DFT results

crystal & symmetry & system & measured & functional & remark & result \\
\hline
V$_{2}$ReRu & Fm$\bar{3}$m, cubic & - & - & vdW-DF-C09 & doubtful & Fermi-surface average of v$_{F}$ 3.080 10⁵ m/s \\
InBN$_{2}$ & Pmm2, orthorhombic & - & - & optB88-vdW & doubtful: it includes the strain energy of another functional's geometry & enthalpy of formation -0.07 eV/atom \\
HfZr3S8 & P-43m & - & - & PBE0@PBE & - & calculated band gap 2.79 eV \\
MnFeNi$_{6}$ & P4/mmm, tetragonal & -1.5% (110) biaxial strain & - & MEAM (force field) & - & average volume per atom 11.1 Å^3/atom \\
Si$_{2}$CGe & P3m1, trigonal & +1.5% (0001) biaxial strain & - & DFT (PBE) & doubtful & energy relative to the unstrained structure 4.734 meV/atom \\
Sc$_{3}$Y$_{2}$Al$_{3}$N$_{8}$ & Cm, monoclinic & -2.4% (010) biaxial strain & - & PET-OMat-S+D3(BJ) (machine-learned potential) & - & energy relative to the unstrained structure 14.93 meV/atom; mean in-plane stress σ$_{∥}$ (positive = tensile) -9.726 GPa \\
H$_{2}$CdSnO$_{4}$ & Pm, monoclinic & - & - & MACE-MPA-0 (machine-learned potential) & - & enthalpy of formation -1.45 eV/atom \\
α-SnO & P4/nmm & -0.8% biaxial strain in the (100) plane & - & PBE+D3(BJ) & - & lowest ω$_{opt}$(Γ) (< 0 if imaginary) 111.2 1/cm \\
CsTlPb$_{2}$F$_{6}$ & R3, rhombohedral & - & - & SevenNet-0 (machine-learned potential) & without LO-TO splitting & ω$_{max}$(Γ) 356 1/cm \\
MgZnO2 & Ima2 & - & - & rigid-ion Morse (force field) & - & relative energy E$_{rel}$ (reference: Cmmm ordering) 0.644 meV/atom \\
Y$_{2}$Sc$_{5}$GaN$_{8}$ & P4/mmm, tetragonal & - & - & SevenNet-l3i5 (machine-learned potential) & - & average volume per atom 12.2 Å^3/atom \\
orthorhombic-II HfO$_{2}$ & - & -2.25% biaxial strain in (100), no Poisson relaxation & - & DFT (r2SCAN) & - & mean nearest-neighbor separation 2.099 Å; shortest center-to-vertex distance in the O coordination polyhedron 2.072 Å; longest O–X distance (X = first-shell neighbor) 2.268 Å \\
Al$_{2}$SeS & - & two-dimensional structure & - & DFT (PBEsol) & - & calculated band gap 2.00 eV \\
ZrSeTe & - & two-dimensional structure & - & DFT-LDA & - & electronic DOS in a window of about ±0.2 eV centered on the Fermi energy 0.255 states/eV per atom; mean 2D Young's modulus 52.19 N/m \\
MgP$_{2}$SnS$_{6}$ & - & two-dimensional structure, biaxial in-plane strain ε = +0.8% & - & DFT (r2SCAN) & - & calculated band gap 2.19 eV \\
CsKHfF$_{6}$ & P3m1, trigonal & - & - & DFT (PBEsol) & - & average volume per atom 17.7 Å^3/atom \\
LuGa$_{2}$AlS$_{6}$ & R3, rhombohedral & - & - & HSE06@PBE & - & calculated band gap 1.96 eV \\
monoclinic Al2GaInN4 & Pm & - & - & DFT (PBE) & - & calculated lowest direct band-gap energy E$_{dir}$ 1.799 eV \\
BiAlSe$_{3}$ & R3c, rhombohedral & - & - & PBE+D3(BJ) & - & average volume per atom 24.8 Å^3/atom \\
NaLiMn$_{2}$S$_{4}$ & Pm, monoclinic & -3% (001) biaxial strain & - & DFT (PBE) & - & a-axis length 6.409 Å; b-axis length 3.770 Å; lattice parameter c 6.941 Å; calculated density 2.654 g/cm³; mean nearest-neighbor separation 2.298 Å; shortest center-to-vertex distance in the Li coordination polyhedron 2.316 Å \\
In$_{4}$P$_{2}$BiSb & Cm, monoclinic & - & - & DFT (r2SCAN) & - & calculated density 5.701 g/cm³; mean nearest-neighbor separation 2.644 Å; a-axis length 14.82 Å; b-axis length 4.428 Å; lattice parameter c 7.680 Å; interaxial angle β in the conventional cell 99.91 deg \\
SnCSi$_{2}$O$_{8}$ & P3m1, trigonal & at p = 3 GPa & - & DFT (PBEsol) & - & a-axis length 5.240 Å; lattice parameter c 8.640 Å; calculated density 2.546 g/cm³; mean nearest-neighbor separation 1.523 Å; shortest center-to-vertex distance in the O coordination polyhedron 1.360 Å; longest O–X distance (X = first-shell neighbor) 1.604 Å \\
Cs$_{2}$MnHgF$_{6}$ & I4/mmm, tetragonal & - & - & DFT (r2SCAN) & - & magnetic moment 0.00 Bohr magnetons per atom \\
Y3Au3Sb4 & I-43d & -2.4% biaxial strain in the (001) plane & unstrained Y3Au3Sb4 (I-43d): density = 9.35 g/cm³ (directly measured density) & DFT (r2SCAN) & - & calculated density 9.444 g/cm³; mean nearest-neighbor separation 2.822 Å; shortest center-to-vertex distance in the Sb coordination polyhedron 2.744 Å; longest Sb–X distance (X = first-shell neighbor) 2.784 Å; (001) out-of-plane strain 2.141 % \\
zinc-blende GeC & - & - & - & r2SCAN+rVV10 & - & calculated band gap 1.85 eV \\
SbSBr & Pnma, orthorhombic & -2% (010) biaxial strain & - & PBE+D3(BJ) & - & hole effective mass m$_{h}$* harmonically averaged over directions 0.635 m_e; energy relative to the unstrained structure 3.029 meV/atom; mean in-plane stress σ$_{∥}$ (positive = tensile) -0.913 GPa \\
rhombohedral KNbO3 & R3m & +1% uniaxial strain along [0001] & unstrained KNbO3 (Amm2): electronic permittivity = 4.69 & DFT (PBE) & - & lowest ω$_{opt}$(Γ) (< 0 if imaginary) 168.7 1/cm; average high-frequency dielectric constant 5.048 \\
CrMoB$_{8}$ & C2/m, monoclinic & - & - & DFT (r2SCAN) & doubtful: it includes the strain energy of another functional's geometry & enthalpy of formation -0.19 eV/atom \\
stannite Cu$_{2}$ZnSnS$_{4}$ & - & +2.4% (100) biaxial strain & unstrained Cu2ZnSnS4 (I-4): volume = 20.02 Å³/atom (293 K, diffraction) & DFT (r2SCAN) & - & average volume per atom 20.1 Å^3/atom \\
Li$_{4}$Nb$_{3}$Mn$_{3}$Te$_{2}$O$_{16}$ & Cm, monoclinic & - & - & DFT (r2SCAN) & not the ground state & maximum atom-resolved spin moment 4.101 Bohr magnetons \\
HfSSe & P63mc & - & - & DFT (PBEsol) & doubtful: it includes the strain energy of another functional's geometry & enthalpy of formation -1.35 eV/atom \\
NaLaS$_{2}$ & R$\bar{3}$m, rhombohedral & at p = 4.5 GPa & - & PBE+D3(BJ) & - & average volume per atom 22.4 Å^3/atom \\